DFT results

Formula, Symmetry, Case, Theory, Remark, Highest Γ-point phonon frequency [1/cm], measured
AlGaNP, P3m1, -, HSE06, without LO-TO splitting, 743, -
BiNaF4, P4/mmm, -, LDA, without LO-TO splitting, 383, -
Ni2BaGe2O7, I4/mmm, -, SevenNet-0 (machine-learned potential), not the ground state; without LO-TO splitting, 569, -
ordered Ga0.5Al0.5Sb0.75As0.25, Pmm2, -, PBEsol, without LO-TO splitting, 341, -
Nb5Ga, P2/m, -0.75% uniaxial strain along [100], MACE-MPA-0 (machine-learned potential), without LO-TO splitting, 230, -
2H-CuAlO2, P63/mmc, -2.4% biaxial strain in the (11-20) plane, PBEsol, without LO-TO splitting, 871, "unstrained CuAlO2 (rhombohedral delafossite, R-3m): highest zone-centre phonon 767.2 cm⁻¹ (Raman spectroscopy)"
CdGePBi, I2_12_12_1, -, r2SCAN, without LO-TO splitting, 318, -
Ag2SrSe2, P-3m1, -, BLYP, without LO-TO splitting, 143, -
3R-GaSe, -, +4.5% shear strain between [11-20] and [1-100], HSE06+D3, without LO-TO splitting, 311, "unstrained GaSe (γ, R3m): highest zone-centre phonon 307.4 cm⁻¹ (single crystal, 298 K, A1 mode, Raman scattering)"
AlY2Si2, Immm, +1% biaxial strain in the (001) plane, HISS, without LO-TO splitting, 383, -
SnGaV4, P4/mmm, -, HSE06, without LO-TO splitting, 359, -
TiWS2Se2, P-6m2, on the lattice of WNbS2Se2, GFN1-xTB (tight binding), without LO-TO splitting, 443, -
ordered Mg0.25Zn0.75Se0.5Te0.5, P3m1, -2.4% biaxial strain in the (0001) plane, vdW-DF2, without LO-TO splitting, 284, -
Sc3LaS4, Pm-3m, "+1.5% biaxial strain in the (001) plane, other dimensions held", HSE06, without LO-TO splitting, 385, -
Sn6S5Se, C2/m, -, PBEsol, without LO-TO splitting, 208, -
Al6P5As, P-4m2, -, GFN1-xTB (tight binding), without LO-TO splitting, 426, -